First-principles data

Crystal  Space group  Functional  Mean atomic volume [Å3/atom]  observed
Cs3PO4 (cesium orthophosphate)  Pnma, No. 62  r²SCAN  22  -
barium molybdenum oxide Ba2MoO5  I4cm, No. 108  r²SCAN  18  -
CdSb2  I4122  r²SCAN  32  -
Ni3B (trinickel boride)  R-3c, No. 167  GGA-PBEsol  10  Ni3B (Pnma): volume = 9.48 Å³/atom (293 K, diffraction)
intermetallic Cu3Ga5Al3  I4mm, No. 107  r²SCAN  15  -
ZnSb2O4 (zinc antimonite)  P4_2/mbc, No. 135  r2SCAN+rVV10  15  volume = 15.28 Å³/atom (diffraction)
hafnium zirconium carbide Hf3ZrC4  Cmmm, No. 65  r²SCAN  13  -
Al1 Ge2 K3 Na2 S8  P1, No. 1  r²SCAN  27  -
T′-La2CuO4  I4/mmm  r2SCAN+U  14  La2CuO4 (Cmce): volume = 13.63 Å³/atom (diffraction)
Cd1 Nd1 O1 P1  P4/nmm, No. 129  r²SCAN  19  -
intermetallic TaW2  P4/mmm, No. 123  r²SCAN  16  -
MgNiO2  P4/nmm  r2SCAN+U  9  -
cupromolybdite (Cu3Mo2O9)  -  r2SCAN+U  14  volume = 13.74 Å³/atom (diffraction)
CoSnTa2O8  C2/c  r2SCAN+U  11  -
Be4BC  P4/mmm  r²SCAN  7  -
MgCd7Te16  P-1  r²SCAN  31  -